Calculated properties

Crystal	Space group	System	Functional	Result	measured
tetragonal Ni2TlS2	I4/mmm	-	DFT-PBEsol	lattice constant a 3.717 Å; lattice constant c 12.54 Å; density 7.397 g/cm³; mean distance to the nearest neighbour 2.426 Å; shortest distance between two atoms 2.218 Å	a = 3.792, c = 12.77 Å (diffraction)
InAlPSb	R3m	S substituting for P, 14.3% S	DFT-PBE	lattice constant a 4.346 Å; lattice constant c 20.94 Å; mean distance from the doped site to its 4 nearest neighbours 2.650 Å; change in volume per atom 1.307 %	-
hexagonal Zr5Ge3	P6_3/mcm	-	DFT-PBEsol	lattice constant a 8.016 Å; lattice constant c 5.552 Å	a = 7.99, c = 5.59 Å (D8_8)
cubic niobium monoxide (NbO)	Pm-3m	substitutional Sb impurity at the Nb site (Sb_{Nb}), 8.33% Sb	DFT-PBE	lattice constant a 4.271 Å; mean distance from the doped site to its 4 nearest neighbours 2.290 Å; change in volume per atom 2.663 %	-
trigonal WZrSeTe3	P3m1	substitutional Nb impurity at the Zr site (Nb_{Zr}), 1 in 4	rev-vdW-DF2	lattice constant a 3.629 Å; lattice constant c 13.83 Å; mean distance from the doped site to its 6 nearest neighbours 2.720 Å; change in volume per atom -1.610 %	-
rhombohedral CdSnF6	R-3	-	DFT-PBEsol	lattice constant a 5.358 Å; lattice constant c 14.78 Å	a = 5.37, c = 14.47 Å (diffraction)
orthorhombic Rb2MnS2	Ibam	substitutional Ba impurity at the Rb site (Ba_{Rb}), 12.5% Ba	DFT-PBE	lattice constant a 7.059 Å; lattice constant b 13.28 Å; lattice constant c 6.322 Å; mean distance from the doped site to its 10 nearest neighbours 3.468 Å; change in volume per atom -2.678 %	-
yttrium monochloride (YCl)	-	substitutional Se impurity at the Cl site (Se_{Cl}) in a sheet, 1 in 18	DFT-PBEsol	lattice constant a 3.699 Å; height between the outermost atoms 6.408 Å; mean distance from the doped site to its 3 nearest neighbours 2.725 Å; change in area per atom 2.132 %	-
trigonal ordered HfS0.5SeTe0.5	P3m1	-	r2SCAN+D3(BJ)	lattice constant a 3.767 Å; lattice constant c 12.60 Å	-
trigonal SnSi2Ge3	P3m1	-	DFT-r2SCAN	lattice constant a 4.053 Å; lattice constant c 9.975 Å; density 4.596 g/cm³; mean distance to the nearest neighbour 2.433 Å; shortest distance between two atoms other than H 2.383 Å	-
trigonal GeBi2Sb2Te7	P3m1	-	rev-vdW-DF2	lattice constant a 4.346 Å; lattice constant c 23.82 Å	-
orthorhombic LiC	Immm	substitutional Mg impurity at the Li site (Mg_{Li}), under -1.5% of biaxial strain in the (100) plane, 12.5% Mg	DFT-PBE	lattice constant a 3.601 Å; lattice constant b 4.757 Å; lattice constant c 5.286 Å; mean distance from the doped site to its 2 nearest neighbours 2.169 Å; change in volume per atom -1.836 %	-
w-aluminum nitride	-	substitutional Ge impurity at the Al site (Ge_{Al}), 1 in 18	DFT-PBEsol	lattice constant a 3.126 Å; lattice constant c 5.021 Å; mean distance from the doped site to its 4 nearest neighbours 2.004 Å; change in volume per atom 1.587 %	-
novgorodovaite (CaCH2O3Cl)	-	substitutional Br impurity at the Cl site (Br_{Cl}), 1 in 4	DFT-r2SCAN	lattice constant a 9.841 Å; lattice constant b 7.352 Å; lattice constant c 6.948 Å; mean distance from the doped site to its 2 nearest neighbours 2.199 Å; change in volume per atom 1.434 %	-
tetragonal SrAl4	I4/mmm	-	DFT-PBE	lattice constant a 4.464 Å; lattice constant c 11.26 Å; density 2.893 g/cm³; mean distance to the nearest neighbour 2.808 Å; mean distance from Al to its 4 nearest neighbours 2.683 Å	a = 4.462 Å (BaAl4 type), density 2.948 g/cm³ (X-ray density)
trigonal Hf5NbC6	P-3m1	-	DFT-r2SCAN	lattice constant a 3.260 Å; lattice constant c 15.98 Å	-